Simulation summary

| crystal | space group | theory | remark | V/N [Å³/atom] | measured |
|---|---|---|---|---|---|
| As2S3 | Pnma, no. 62 | PET-MAD-S 1.6+D3(BJ) (machine-learned potential) | - | 22.3 | As2S3 (P21/c): volume = 23.38 Å³/atom (diffraction) |
| LiF | Fm-3m | r2SCAN | - | 7.9 | volume = 8.17 Å³/atom (diffraction) |
| Sr2CoReO6 | I4/m | PBE | not the ground state | 12.5 | volume = 12.30 Å³/atom (diffraction) |
| MgCdSSe | P3m1, no. 156 | PBEsol | - | 25.3 | - |
| MnFePt6 | Fm-3m, no. 225 | r2SCAN | not the ground state | 14.8 | - |
| YCuAsP | P4/nmm, no. 129 | PET-OMAD-S (machine-learned potential) | - | 17.2 | - |
| BiCuSeO | P4/nmm, no. 129 | PBE | - | 17.8 | - |
| HfNF | P-1, no. 2 | PET-MAD-S 1.6 (machine-learned potential) | - | 13.5 | - |
| SeS | P2, no. 3 | PBE+D3(BJ) | doubtful | 24.1 | - |
| trigonal Te | P3221 | PBE | - | 35.1 | volume = 33.94 Å³/atom (diffraction) |
| YbMg2Sb2 | P-3m1, no. 164 | MACE-MPA-0+D3(BJ) (machine-learned potential) | - | 27.5 | volume = 28.24 Å³/atom (diffraction) |
| PtNiSi2 | Pmc21, no. 26 | PET-MAD-S 1.6 (machine-learned potential) | - | 13.4 | - |
| Ni2TlS2 | I4/mmm, no. 139 | PBEsol | - | 17.3 | volume = 18.36 Å³/atom (diffraction) |
| Nb3CN2 | C2/m | PET-OMat-S (machine-learned potential) | - | 11.3 | - |
| diamond (C) | - | PBEsol | - | 5.6 | volume = 5.67 Å³/atom (293 K, diffraction) |
| Co2Pt3Ni | C2/m, no. 12 | EAM (force field) | - | 12.8 | - |
| Zn2Cd2S2SeTe | Pm | r2SCAN | - | 25.4 | - |
| Na3Ag5Se4 | P-43m, no. 215 | PET-MAD-S 1.6 (machine-learned potential) | - | 22.8 | - |
| ordered AlP0.5As0.5 | P3m1, no. 156 | SevenNet-l3i5 (machine-learned potential) | - | 22.0 | - |
| calcite-type AlBO3 | - | LAK | - | 8.0 | volume = 7.91 Å³/atom (diffraction) |
| In4Ga2P3As3 | Cm, no. 8 | r2SCAN | - | 25.2 | - |
| GaAs | P63/mmc, no. 194 | PET-OMat-S (machine-learned potential) | - | 19.7 | GaAs (F-43m): volume = 22.59 Å³/atom (diffraction) |
| Al2CS | R3m, no. 160 | r2SCAN | - | 15.4 | - |
| tr6-CaSi2 | - | PBEsol | - | 21.3 | CaSi2 (P-3m1): volume = 22.25 Å³/atom (diffraction) |
| SnSi4C3Ge2 | R3m, no. 160 | PBE | - | 15.7 | - |
| Al2TaNbO8 | Cm, no. 8 | PBEsol | - | 11.8 | - |
| Ge2SiC | P3m1, no. 156 | PBEsol | - | 16.4 | - |
| PtAu5 | C2/m | PBE | - | 17.5 | - |
| Cs2LiSbBr6 | Amm2, no. 38 | PBE | - | 37.9 | - |
| YAlScGaN4 | Cm, no. 8 | PBEsol | - | 11.4 | - |
| GaAlAsSb | P3m1, no. 156 | LDA | - | 25.0 | - |
| HfZr2Si3N8 | P1, no. 1 | PBEsol | - | 11.6 | - |